First-principles data

Crystal  Symmetry  System  Functional  Remark  Longitudinal sound speed in the polycrystalline material [km/s]  Polycrystalline shear wave velocity [km/s]  Debye temperature ΘD from the average sound velocity [K]  experiment
Sn3Ti2O10  P42/mnm, No. 136  -  GGA-PBE  -  7.357  4.027  587.0  -
NiFeSr2O6  Fm-3m, No. 225  -  PET-OMat-S (machine-learned potential)  -  6.201  3.502  508.8  -
simple cubic Ge  Pm-3m  -  GFN1-xTB (tight binding)  -  4.720  2.154  266.7  Ge (3-layer polytype, Fd-3m): Debye temperature = 360 K (calorimetric, fitted where Cm = half of 3R); Ge (Fd-3m): longitudinal speed of sound = 5.41 km/s, transverse speed of sound = 3.1 km/s (293 K)
ordered Cd0.25Hg0.75Te  P-43m, No. 215  -  SevenNet-l3i5 (machine-learned potential)  -  2.686  1.322  132.8  -
BiMnMg  F-43m, No. 216  -  PET-OMat-S (machine-learned potential)  -  2.814  1.139  133.3  -
W  Im-3m  -  PET-OMat-S (machine-learned potential)  -  5.053  2.740  360.0  longitudinal speed of sound = 5410 m/s (polycrystal, drawn), transverse speed of sound = 2.89 km/s (polycrystal, 295 K), Debye temperature = 400 K (compiled low-temperature limit)
TiCo  Pm-3m, No. 221  -  PET-OMat-S (machine-learned potential)  -  5.849  3.046  428.8  Debye temperature = 400 K (from elastic constants, quoted from Siethoff)
lead(II) selenide (PbSe)  Fm-3m, No. 225  in the PbS lattice  GGA-PBEsol  -  3.750  1.974  222.7  unstrained PbSe (Fm-3m): longitudinal speed of sound = 3200 m/s, or 3.2 km/s (300 K, ultrasonic pulse-echo), transverse speed of sound = 1750 m/s (300 K, ultrasonic pulse-echo); unstrained PbSe (cubic, Fm-3m): Debye temperature = 138 K (single crystal)
NaCl-type thulium nitride  -  -  SevenNet-l3i5 (machine-learned potential)  -  5.562  3.371  461.1  -
rock-salt niobium(IV) carbide  -  -  SevenNet-0 (machine-learned potential)  -  7.905  4.220  623.1  Debye temperature = 790 K (calorimetric, T³ term of the low-temperature heat capacity)
MoWSr2O6  Fm-3m, No. 225  -  PET-OMat-S (machine-learned potential)  -  5.712  2.790  388.8  -
Mo6CoCu  Pm-3  -  EAM (force field)  -  5.899  3.189  425.8  -
ordered Ta0.5Nb0.5W  F-43m, No. 216  -  SevenNet-0 (machine-learned potential)  -  4.593  1.617  212.6  -
pyrite-type OsS2  Pa-3  -  vdW-DF  -  6.137  3.763  490.7  -
antifluorite magnesium plumbide  -  -  GGA-PBE  -  3.407  1.940  211.6  Debye temperature = 275 K (from elastic constants, from measured elastic constants)
FeMnSr2O6  Fm-3m, No. 225  -  PET-OMat-S (machine-learned potential)  -  6.565  3.869  558.9  -
NbRe  Pm-3m, No. 221  P = 4 GPa  PET-OMat-S (machine-learned potential)  -  5.644  3.043  398.7  -
ordered AlP0.375As0.625  Pm, No. 6  -  GGA-PBEsol  -  6.420  3.592  425.1  -
aluminium phosphide (AlP)  Pa-3, No. 205  in the AlAs lattice  MACE-MPA-0 (machine-learned potential)  -  6.770  4.153  488.4  unstrained AlP (F-43m): Debye temperature = 687 K (300 K)
cubic FeVSb  -  -  SevenNet-l3i5 (machine-learned potential)  -  5.623  1.959  262.2  -
MgGdCo4  F-43m  -  PET-OMat-S (machine-learned potential)  not the ground state  4.316  2.033  279.6  -
B2 InRh  -  -  MACE-MPA-0 (machine-learned potential)  -  4.385  2.096  273.0  -
In4P2AsSb  C2  -  PET-OMat-S (machine-learned potential)  -  4.016  2.216  237.7  -
B20 cobalt monosilicide  -  -  PET-OMat-S (machine-learned potential)  -  7.485  4.178  625.3  Debye temperature = 625 K (single crystal, from elastic constants, from measured low-temperature elastic constants)
B2 CoFe  Pm-3m  -  SevenNet-l3i5 (machine-learned potential)  -  3.729  2.081  305.8  -
rock-salt silver(I) chloride  Fm-3m, No. 225  -  SevenNet-0 (machine-learned potential)  -  2.817  0.652  78.95  longitudinal speed of sound = 3.114 km/s (rock salt, 295 K, Hill average of single-crystal elastic constants, ultrasonic pulse), transverse speed of sound = 1.206 km/s (rock salt, 300 K, Hill average of single-crystal constants, ultrasonic pulse), Debye temperature = 161 K (single crystal, from elastic constants)
B1 barium sulphide  -  -  SevenNet-0 (machine-learned potential)  -  3.950  2.262  231.6  -
ordered ZnTe0.25Se0.75  P-43m, No. 215  -  Stillinger-Weber (force field)  -  4.657  2.479  284.6  -
HfMg4SiO8  F-43m, No. 216  -  MACE-MPA-0 (machine-learned potential)  -  7.133  3.807  572.5  -
GeHf5N8  F-43m, No. 216  -  MACE-MPA-0 (machine-learned potential)  -  5.751  3.078  438.1  -
In3P2Sb  P3m1, No. 156  -  LDA  doubtful: the k-mesh, or the interpolation on it, may be too coarse  4.061  1.978  218.9  -
SnCd4SiO8  F-43m, No. 216  -  SevenNet-0+D3(BJ) (machine-learned potential)  -  5.312  2.375  338.7  -